First-principles data

AsGa₆P₅ in P3m1, +4.5% shear, axes [0001] and [11̄00] by PBE0@PBE => calculated energy band gap 2.42 eV
SrCaNi2O4 in Pmmm by r²SCAN => magnetization M 0.00 μB per atom
CHf₂N in R3̄m, +1% biaxial strain parallel to (0001) by MACE-MPA-0 (machine-learned potential) => strain energy per atom 4.379 meV atom⁻¹, average of the two in-plane principal stresses (tension taken as positive) 5.772 GPa
elemental tin in Pm3̄m by PBE => elastic stiffness coefficient c44 4.14 GPa
CaO₆PbSrTi in I4̄, (001) plane strained biaxially by -2.25%, remaining dimensions unchanged by HSE06 => calculated energy band gap 3.38 eV
Cd₂MgSSe₂ in P3̄m1, lattice parameters set to MgPb₂SSe₂ values by PET-OMat-S (machine-learned potential) => lowest zone-center optical phonon frequency (negative if imaginary) -108.1 cm^-1
Pt-Cu compound PtCu in P4/mmm, under an applied pressure of 3 GPa by WC => density of states within about 0.2 eV of the Fermi energy 0.900 states/eV per atom, Fermi velocity averaged over the Fermi surface 3.975 10⁵ m/s
cerium zirconium oxide (Ce₃ZrO₈) in C2/m, +0.75% biaxial strain parallel to (100) by PET-OMat-S (machine-learned potential) => volume 13.0 A^3/atom
molybdenum iron germanide (Mo₃Fe₃Ge₂) in Pmmm, under uniaxial strain of -1.5% in the [100] direction by PBE => cell length a 3.289 Å, unit-cell edge length b 4.096 Å, cell parameter along the c axis 8.211 Å, ρ 9.014 g cm⁻³, average distance from each atom to its closest neighbor 2.608 Å, minimum distance from Mo to its nearest neighbors 2.588 Å
W3GeSi5 in Cm, -1.5% uniaxial strain along [010] by revTPSS (remark: doubtful) => density of states within about 0.2 eV of the Fermi energy 0.093 states/eV per atom
ordered Hf₀.₇₅Zr₀.₂₅O₂ in C2/m, -3% biaxial strain parallel to (001) by LDA (remark: doubtful) => directionally averaged hole effective mass (harmonic mean) 3.466 m_e
ordered Zn₀.₅Cd₀.₅S₀.₅Se₀.₅ in Pm, under uniaxial strain of -1% in the [010] direction by GLLB-SC => conduction-band effective mass 0.14 m_e
Sc3InN4 in R-3m by PET-MAD-S 1.6 (machine-learned potential) => formation energy from the elements -1.65 eV/atom
Pt-Pd compound PtPd₂ in I4/mmm, lattice parameters set to PtNi₂ values by PBE => average distance from each atom to its closest neighbor 2.575 Å, average distance from the Pd site to its 12 nearest neighbors 2.614 Å
indium aluminum nitride (InAl₂N₃) in P6₃mc, +3.38% shear, axes [11̄00] and [0001] by PBE => strain energy per atom 3.169 meV atom⁻¹, shear stress τ 2.413 GPa
yttrium rhenium osmium silicide (YReOs₂Si₂) in Cmmm by PBE => ρ 11.90 g cm⁻³, average distance from each atom to its closest neighbor 2.575 Å, cell length a 5.584 Å, unit-cell edge length b 9.268 Å, cell parameter along the c axis 3.838 Å, average distance from the Os site to its 8 nearest neighbors 2.614 Å
CaCu5-type Cu₅Y by PBEsol => density of states within about 0.2 eV of the Fermi energy 0.562 states/eV per atom
Ti-W compound TiW in Cmmm by EAM (force field) => lowest zone-center optical phonon frequency (negative if imaginary) 99.49 cm^-1
ScGaO3 in R32 by PBE => conduction-band effective mass 0.37 m_e
ClO₂W in P4/mmm by AM05 => density of states within about 0.2 eV of the Fermi energy 0.331 states/eV per atom, Fermi velocity averaged over the Fermi surface 6.474 10⁵ m/s
ordered AlP₀.₅As₀.₂₅Sb₀.₂₅ in Pmm2 by PBEsol (remark: doubtful) => average ε_∞ 9.775, n_avg (long-wavelength limit, mean over directions) 3.127
Al-Mo-Co compound AlMoCo₆ in P4/mmm by TPSS => density of states within about 0.2 eV of the Fermi energy 1.151 states/eV per atom, spin polarisation near the Fermi level -48.44 %, max. atomic spin moment m_s 1.308 μB
MoReS₂Se₂, 2D sheet by PBEsol (remark: doubtful) => WF 4.68 eV
C₂HfSi in P6₃mc by PBEsol => directionally averaged hole effective mass (harmonic mean) 1.235 m_e
magnesium aluminum hafnium oxide (MgAl₂HfO₆) in R32 by SCAN => directionally averaged hole effective mass (harmonic mean) 0.828 m_e
Ge₂Pt₃RuSi₂ in Pm by PBE => density of states within about 0.2 eV of the Fermi energy 0.219 states/eV per atom
chromium(III) phosphide in P6₃/mmc by LDA => formation energy from the elements -0.63 eV/atom [expt.: CrP (Pnma): formation enthalpy -124.2 kJ/mol (298.15 K, chemical vapour transport equilibria)]
Ge₂SbScTe₅ in P3m1 by LDA => directionally averaged hole effective mass (harmonic mean) 0.116 m_e
zinc blende aluminium arsenide by GW (G0W0 from PBE) => calculated energy band gap 2.05 eV [expt.: band gap 2.15 eV (zinc blende, 300 K, indirect)]
Pd-Ni compound Pd₄Ni₃ in R3̄m, +3% biaxial strain parallel to (0001) by PBEsol => out-of-plane strain ε_⊥ for the (0001) orientation -2.278 %
NbReS₃Se in P3m1 by rev-vdW-DF2 => density of states within about 0.2 eV of the Fermi energy 0.776 states/eV per atom
ordered LiTa₀.₅Nb₀.₅O₃ in C2/c by MACE-MPA-0+D3(BJ) (machine-learned potential) => formation energy from the elements -2.72 eV/atom